DFT results

| compound | space group | system | method | volume per atom [Å^3/atom] | measured |
|---|---|---|---|---|---|
| trigonal RbCdBiI6 | P312 | at 6 GPa | PET-MAD-S 1.6 (machine-learned potential) | 36.7 | - |
| Pd6Cu2AgZn3 | P-1 | - | SG4 | 14.0 | - |
| cubic Cs2RbAsF6 | Fm-3m | +1.6% uniaxial strain along [110] | mBEEF | 21.7 | - |
| ferroelectric LiNbO3 | - | at 6 GPa | r2SCAN meta-GGA | 10.1 | LiNbO3 (R3c) at ambient pressure: volume 10.62 Å³/atom (293 K, diffraction) |
| monoclinic NbCo | P2/m | - | HISS | 13.7 | - |
| NbTi2SiC4 | P3m1 | - | MACE-MPA-0 (machine-learned potential) | 12.9 | - |
| tetragonal Ag2MgI4 | P-42m | - | DFT (PBEsol) | 35.7 | - |
| monoclinic MgAuGaSe3 | Cm | - | r2SCAN meta-GGA | 25.2 | - |
| orthorhombic Sc4As3Te | Cmmm | - | r2SCAN meta-GGA | 21.7 | - |
| Pb2Sn2S3Te | Pmmm | - | optB86b-vdW | 27.3 | - |
| SrCa2LaNi | P4/mmm | - | HSE06 hybrid DFT | 36.9 | - |
| CsAgF2 | R-3m | - | DFT (PBEsol) | 29.4 | - |